Calculated properties

[SevenNet-0 (machine-learned potential)] B7NP6 (I-4m2): atomic volume = 11 Å3/atom
[r2SCAN] Co₂PtTi (No. 11): atomic volume = 13 Å3/atom
[PET-OMat-S (machine-learned potential)] Sn₂Ge₃ (No. 160): atomic volume = 29 Å3/atom
[PBEsol] GaCu₂AuS₄ (No. 121), -2% biaxial strain in the (001) plane: atomic volume = 19 Å3/atom
[PBEsol] manganese carbodiimide (No. 166): atomic volume = 11 Å3/atom
[r2SCAN] CeNF (R-3m): atomic volume = 14 Å3/atom
[PBEsol] Mo₂InCsO₈ (No. 164), -2.4% uniaxial strain along [11-20]: atomic volume = 20 Å3/atom
[MACE-MPA-0 (machine-learned potential)] MoWGe4 (Cmmm), at 4 GPa: atomic volume = 15 Å3/atom
[PBEsol] PbCd2HgSe4 (Fmm2): atomic volume = 31 Å3/atom
[PBEsol+D3(BJ)] AgNCO (P21/m), at 3 GPa: atomic volume = 12 Å3/atom; vs experimental value: AgNCO (P21/m) at ambient pressure: volume 14.89 Å³/atom (diffraction)
[PBEsol] CoCu₂S₃ (No. 59), +0.5% uniaxial strain along [001]: atomic volume = 18 Å3/atom
[PBEsol] SnCdBeO₄ (No. 113): atomic volume = 13 Å3/atom